First-principles data

Task: estimate the HSE06 result for PdCs2F4 [I4/mmm].
Answer: computed minimum vertical gap between the valence and conduction bands 4.61 eV

In the lab, VScO4 (I41/amd) shows an optical gap of 3.49 eV (77 K, lowest band of the luminescence excitation spectrum).
Q: What does r²SCAN+rVV10 give for zircon VScO4?
A: The computed Eg is 3.02 eV.

Q: What does PBE give for TiC on 2.1 nm HfO2 and 0.7 nm SiO2, cap plane with 1 Al and 2 Zr, oxygen plane with 3 vacant, contact plane with 4 vacant?
A: The VT is 1.13 V, the log₁₀ Jg is -14.9 A/cm², the sheet carrier concentration in the channel is 5.14e-08 10¹²/cm², the effective work function is 5.33 eV and the W_sep is 8.22 J/m².

Task: estimate the r2SCAN result for C11b CuHf2.
Answer: net magnetic moment μ 0.00 Bohr magnetons per atom

Task: estimate the r²SCAN+rVV10 result for AgAuO2 [C2/m].
Answer: volume per atom 14.0 Å^3/atom

Q: What does r2SCAN give for MgB2H2F6 [R-3]?
A: The volume per atom is 12.0 Å^3/atom.

Task: estimate the r2SCAN result for a Ru3Ta6La(001) slab [P4/mmm].
Answer: electron work function 2.20 eV

Q: What does r²SCAN give for lithium-doped ZnO with a dopant concentration of 10^15 cm⁻³, annealed at 750 °C after growth at 1000 °C, an anion share of 0.84 and a hydrogen partial pressure of 10^−1 bar (remark: hydrogen from H2 or its compound with the anion, whichever gives it the lower chemical potential; an upper limit)?
A: The log10 of the compensating charge density in e/cm³ is 12.